B1 NbC, at 4 gigapascals by MEAM (force field) → cell volume per atom 11.7 Å³/atom [observed: NbC (Fm-3m) at ambient pressure: volume 11.16 Å³/atom (diffraction)]
L12 TiRh$_3$ by LAK → average DOS within approximately ±0.2 eV of the Fermi level 0.839 states/eV per atom, Fermi velocity averaged over the Fermi surface 4.313 10⁵ m/s
RbO$_3$F in R3m by r²SCAN → calculated band gap E$_g$ 2.68 eV
hcp Mg, biaxially strained by +1.5% in the (0001) plane, cell otherwise fixed by PBE+D3 (remark: without LO-TO splitting) → top zone-centre optical mode 255 1/cm [observed: unstrained Mg (hcp, P63/mmc): highest zone-centre phonon 7.23 THz (290 K, Γ3+ mode, from force-constant fit to measured phonon data)]